Mg2Hg2ZnTe5 (No. 119)
functional: OFR2
cell volume per atom: 32.6 Å³ per atom

COS (carbon oxysulfide) (No. 160)
functional: MACE-MPA-0+D3(BJ) (machine-learned potential)
cell volume per atom: 23.2 Å³ per atom

NbIr (No. 51)
functional: MACE-MPA-0 (machine-learned potential)
cell volume per atom: 16.2 Å³ per atom
measured: NbIr (P4/mmm): volume 15.68 Å³/atom (diffraction)

As2S3 (arsenic(III) sulfide) (No. 167)
functional: r2SCAN
remark: doubtful: it relaxed to a cell whose proportions differ from the given one's by over 8%
cell volume per atom: 27.5 Å³ per atom
measured: As2S3 (P21/c): volume 23.14 Å³/atom (diffraction)

β-iron disilicide
functional: PBEsol0
cell volume per atom: 11.8 Å³ per atom
measured: volume 12.54 Å³/atom (diffraction)

ordered Sn0.375Ge0.3125Si0.3125 (No. 156), -1% (0001) biaxial strain
functional: GFN1-xTB (tight binding)
cell volume per atom: 26.0 Å³ per atom

SnHg3Se4 (No. 121), +1% [100] uniaxial strain
functional: HSE06
cell volume per atom: 31.7 Å³ per atom

C6H8N2O2 (No. 14), at a pressure of 3 GPa
functional: rVV10
cell volume per atom: 7.5 Å³ per atom
measured: C6H8N2O2 (P21/c) at ambient pressure: volume 9.13 Å³/atom (100 K, diffraction)

Y2NiAl4Ge2 (No. 139)
functional: PBEsol
cell volume per atom: 18.0 Å³ per atom

CdGa3 (Cmmm), +2% uniaxial strain along [010]
functional: PBEsol
cell volume per atom: 18.9 Å³ per atom

Pb2In2S3Po2 (No. 164), +2.4% (0001) biaxial strain
functional: rVV10
cell volume per atom: 29.9 Å³ per atom

BaAu2VSe4 (No. 23), ferromagnetic (110) sheets with alternating magnetization
functional: PBEsol
cell volume per atom: 25.9 Å³ per atom

GaBP2 (No. 160)
functional: PET-OMat-S (machine-learned potential)
cell volume per atom: 16.0 Å³ per atom

Cs3K2AuAs2 (No. 166)
functional: PBEsol
cell volume per atom: 35.2 Å³ per atom

Ru2CoPt4Ti (No. 123)
functional: PET-OMat-S (machine-learned potential)
remark: not the ground state
cell volume per atom: 14.5 Å³ per atom

Cu2Sb2O2SSe (No. 99)
functional: rev-vdW-DF2
cell volume per atom: 15.9 Å³ per atom